DFT results

1. HfFe2 (Fd-3m), spins alternating (001) planes: r²SCAN computed band gap 0.0 eV
2. Li8TiO6 (No. 148), 9 GPa: GLLB-SC computed band gap 6.0 eV
3. PtNi3Si4 (Pm), +2.25% shear strain between [100] and [010]: LDA computed band gap 0.0 eV
4. LiLa2FeO6 (No. 148), under biaxial strain of +2.4% in the (0001) plane: HSE06 (remark: doubtful: the step to a band edge, which was taken from another method's bands, may not hold here) computed band gap 2.4 eV
5. Hf3ZrO8 (No. 38), with the lattice vectors of Hf3TiO8: LDA computed band gap 4.3 eV
6. fluorite calcium difluoride, under biaxial strain of -0.5% in the (111) plane: GW (G0W0@PBE) computed band gap 11.0 eV; vs measured: unstrained CaF2 (Fm-3m): band gap 12.5 eV
7. Pd4GeSi (P-6), -1% biaxial strain in the (0001) plane: PBEsol computed band gap 0.0 eV
8. PbBr2 (plumbous bromide) (No. 186): SCAN computed band gap 2.8 eV; vs measured: PbBr2 (Pnma): optical gap 3.97 eV (8 K, polarized reflectance)
9. MoTe2 (molybdenum(IV) telluride), atomically thin sheet: HSE06 computed band gap 1.7 eV
10. thiospinel zinc thiochromite: PBE0 computed band gap 2.4 eV
11. GaAlN2 (No. 156): WC computed band gap 2.5 eV
12. MoTi2Se6 (C2/m), on the lattice of MoSn2Se6: HSEsol computed band gap 0.0 eV